Simulation summary

Formula & Symmetry & System & Theory & Remark & Atomic volume [Å³ per atom] & experiment \\
\hline
barium oxide & P4_2/mnm & - & LDA & - & 26 & - \\
BiSe3Sr & C2/m & - & HSE & - & 34 & - \\
ScAlN2 & P-4m2 & at 6 GPa & MS0 & - & 12 & - \\
GaInN4Sc2 & R-3m & - & GGA-PBEsol & - & 11 & - \\
TaWGe2 & Pm & - & LDA & - & 16 & - \\
Sr2SiF8 & C2/m & - & HSE & - & 14 & - \\
AlPdTe4 & C2/m & - & HSE & - & 26 & - \\
AuGaS2 & I-42d & - & rev-vdW-DF2 & - & 22 & - \\
AlFe4Si2V & R-3m & biaxially strained by -0.75% in the (10-10) plane & r2SCAN+rVV10 & - & 10 & - \\
GeSi & P3m1 & - & MACE-MPA-0 (machine-learned potential) & - & 22 & - \\
C2HfTaV & C2 & - & MS-B86bl & - & 13 & - \\
Al2TaW & Cmmm & - & SevenNet-0 (machine-learned potential) & doubtful: it relaxed to a cell whose proportions differ from the given one's by over 8% & 16 & - \\
fcc copper & - & - & PET-OMAD-S (machine-learned potential) & - & 11 & volume = 11.81 Å³/atom (diffraction) \\
cubic zinc selenide & - & - & mBEEF & - & 23 & volume = 22.55 Å³/atom (diffraction) \\
MnRu & Pmma & - & PET-OMat-S (machine-learned potential) & - & 12 & - \\
MgPb3S2Se2 & R-3m & - & HSE & - & 26 & - \\
Al3Ca2 & Fdd2 & - & r2SCAN+D3(BJ)+SOC & - & 24 & - \\
orthorhombic silicon disulfide & - & -1% axial strain in the [100] direction & r2SCAN+D3(BJ) & - & 24 & unstrained SiS2 (Ibam): volume = 24.96 Å³/atom (diffraction) \\
AgAuSc & I4mm & -2% axial strain in the [110] direction & GGA-PBEsol & - & 18 & - \\
OSiSr3 & Imma & - & LDA & - & 24 & OSiSr3 (Pnma): volume = 25.54 Å³/atom (diffraction) \\
AlNbNiRu & I-4m2 & - & r²SCAN & - & 14 & - \\
BiO8SbV2 & P2 & - & BEEF-vdW & - & 18 & - \\
LaIrCu & P-6m2 & - & GGA-PBEsol & - & 20 & - \\
S2SeSn7Te4 & R3m & - & GGA-PBEsol & - & 28 & - \\
stannite-type Cu2HgSe4Sn & - & - & N12 & - & 25 & volume = 24.25 Å³/atom (diffraction) \\
A15 Mo3Si & Pm-3n & - & PET-OMat-S (machine-learned potential) & - & 15 & volume = 14.64 Å³/atom (diffraction) \\
Br2Cl2ORbV & C2 & - & HSE & doubtful: it relaxed to a cell whose proportions differ from the given one's by over 8% & 33 & - \\
IrPtSn4 & P4/mmm & - & r²SCAN & - & 22 & - \\
Janus SSeSn & - & +2% axial strain in the [11-20] direction & rev-vdW-DF2 & - & 25 & - \\
Ga2In2N3Sb & R3m & 4 GPa & LDA & - & 16 & - \\
CsRbNa2Se2 & P4mm & - & r2SCAN+D3(BJ) & - & 32 & - \\
Ag2CuF6Ga & C2/m & - & r²SCAN & - & 14 & - \\